Simulation summary

cubic aluminum phosphide by DFT-r2SCAN => calculated E$_{gap}$ 1.92 eV [expt.: band gap 2.45 eV (zincblende, 298 K, indirect)]
SnCd$_{2}$S$_{2}$Se (space group P3m1, #156) by DFT-PBE (remark: without LO-TO splitting) => top zone-centre optical mode 241 1/cm
VNbS$_{3}$Te (space group P3m1, #156) by DFT-r2SCAN => calculated E$_{gap}$ 0.00 eV
Mg$_{3}$Sb$_{2}$ (magnesium antimonide) (space group P$\bar{3}$m1, #164) by revPBE => volume 27.3 Å³ per atom [expt.: volume 26.18 Å³/atom (diffraction)]
GeSiO$_{4}$ (space group Cmmm, #65), +1% biaxial strain in the (001) plane by DFT-PBEsol => volume 8.7 Å³ per atom
ReZrS$_{4}$ (space group P$\bar{6}$m2, #187) by PBE+D3(BJ) => volume 19.4 Å³ per atom
Ba$_{2}$FeNbO$_{6}$ (barium iron niobate) (space group P4/mmm, #123) by DFT-PBE (remark: not the ground state) => ΔH$_{f}$ -2.71 eV per atom
PbSn (space group Pmma) by DFT-PBE => electronic DOS in a window of about ±0.2 eV centered on the Fermi energy 0.203 states/eV per atom, ⟨v$_{F}$⟩ 6.221 10⁵ m/s
Ba2TiSnO6 (space group Amm2), +2% uniaxial strain along [001] by DFT-PBE => electron effective mass 0.48 m0
La2Au4GaSb (space group R-3m), -1.2% biaxial strain in the (10-10) plane by DFT-PBEsol (remark: doubtful) => electronic DOS in a window of about ±0.2 eV centered on the Fermi energy 0.414 states/eV per atom
wurtzite indium nitride (space group P6$_{3}$mc, #186), -2.25% biaxial strain in the (10-10) plane by GFN1-xTB (tight binding) => volume 17.0 Å³ per atom [expt.: unstrained InN (P63mc): volume 15.39 Å³/atom (diffraction)]
Cs2AgInI6 (space group Fm-3m) by DFT-PBEsol => volume 40.2 Å³ per atom